Ni₂BaP₂ (space group I4/mmm), -2% isotropic strain within the (001) plane | GGA-PBEsol | calculated band gap Eg: 0.00 eV; vs expt.: unstrained Ni2BaP2 (I4/mmm): band gap 0 eV (a metal, no gap)
ordered In₀.₅Al₁.₅O₃ (space group R3), +1% isotropic strain within the (0001) plane | MACE-MPA-0 (machine-learned potential) | elastic strain energy: 2.793 meV atom⁻¹ | ⟨σ∥⟩ (tension positive): 4.537 GPa
ZrSc₂MgO₆ (space group P2₁/c) | GGA-PBE (remark: doubtful) | electron effective mass m*: 1.89 m_0
Ag₃V (space group Pm-3m), -1% [111] uniaxial strain | GGA-PBE | density of states within about 0.2 eV of the Fermi energy: 0.688 states/eV per atom | average electron speed at the Fermi level: 3.336 10⁵ m/s | spin polarisation in the vicinity of the Fermi level: 37.82 % | highest spin moment of any atom: 2.755 μB | elastic strain energy: 0.614 meV atom⁻¹ | uniaxial stress σ (positive in tension): -1.187 GPa
2H-WSSe (space group P6₃mc), +1% isotropic strain within the (0001) plane | optB88-vdW | calculated band gap Eg: 0.92 eV; vs expt.: WSSe (P3m1): optical gap 1.89 eV (film, 1 layer, 4 K, reflectance contrast and photoluminescence)
ZnAg₂C₄N₄S₄ (space group C2/c), [100] axis strained by +1.5%, remaining dimensions unchanged | GGA-PBEsol | calculated lowest direct band-gap energy E_dir: 3.043 eV
Ag5Ge2 (space group R-3m), -0.5% biaxial strain in the (10-10) plane | GGA-PBEsol | volume: 17.8 Å³/atom
trigonal lithium niobate, R3c before relaxation | SevenNet-l3i5+D3(BJ) (machine-learned potential) | relative energy vs. the R-3 polymorph: -26.97 meV atom⁻¹
RbBr (space group Pm-3m), +6.75% shear strain between [001] and [110] | LDA (remark: without LO-TO splitting) | highest Γ-point phonon frequency: 110 1/cm; vs expt.: RbBr (Fm-3m): highest zone-centre phonon 88 cm⁻¹ (film, far-infrared transmission)
CsCl-type rubidium chloride, +1.2% isotropic strain within the (110) plane | HSE06@PBE | calculated lowest direct band-gap energy E_dir: 6.435 eV; vs expt.: unstrained RbCl (Fm-3m): band gap 8.5 eV
In₂Cu₃Ni₃ (space group R-3m) | PET-OMat-S (machine-learned potential) | min. optical phonon freq. at Γ (imag. as negative): 56.10 1/cm
Hf₂SrSnO₆ (space group P4/mmm) | LDA (remark: doubtful: it includes the strain energy of another functional's geometry) | formation energy: -3.35 eV/atom
Ti₂P₂As₃Cl₃ (space group Cm) | PBE+D3(BJ) | density of states within about 0.2 eV of the Fermi energy: 0.548 states/eV per atom
Sc2GaN3 (space group Immm), +3.6% uniaxial strain along [100] | GGA-PBEsol | elastic strain energy: 15.44 meV atom⁻¹ | uniaxial stress σ (positive in tension): 12.64 GPa
B2 HfRu (space group Pm-3m) | r2SCAN+rVV10 | single-crystal elastic constant C44: 90.33 GPa | νH: 0.279 | polycrystalline longitudinal sound velocity: 5.124 km s⁻¹ | speed of sound (shear waves, polycrystal): 2.836 km s⁻¹ | Debye temperature ΘD from the average sound velocity: 368.3 K
Pb2Bi2Se5 (space group P-3m1), +1% biaxial strain in the (0001) plane | GFN1-xTB (tight binding) | volume: 26.1 Å³/atom
GaAuS₃ (space group Cc) | PET-MAD-S 1.6 (machine-learned potential) | B0: 40 GPa
MoVHfC₂ (space group R3m) | PET-OMAD-S (machine-learned potential) | single-crystal elastic constant C44: 75.96 GPa | νH: 0.298 | polycrystalline longitudinal sound velocity: 6.045 km s⁻¹ | speed of sound (shear waves, polycrystal): 3.240 km s⁻¹ | Debye temperature ΘD from the average sound velocity: 473.4 K
Al₆Sn (space group C2/m) | GGA-PBEsol | volume: 17.9 Å³/atom
MgZnO2 (space group P4/mmm) | optB88-vdW | calculated band gap Eg: 1.80 eV; vs expt.: Mg0.5Zn0.5O (alloy): band gap 4.5 eV (film, metastable solid solution)
Ti₂NbHfSi₄ (space group Pmmm) | GGA-PBEsol | formation energy: -0.53 eV/atom
Nb₂Pb₄O₉ (space group P-3m1) | GGA-PBEsol | electron effective mass m*: 0.51 m_0
V₃Ta₂C₅ (space group P-6m2) | SevenNet-l3i5 (machine-learned potential) | VRH shear modulus G: 126.4 GPa | E_VRH: 328.0 GPa | single-crystal elastic constant C11: 431.0 GPa | single-crystal elastic constant C12: 201.0 GPa | single-crystal elastic constant C13: 123.3 GPa | single-crystal elastic constant C33: 699.8 GPa
Cu₃Mn (space group Pm-3m) | MACE-MPA-0 (machine-learned potential) (remark: not the ground state) | B0: 125 GPa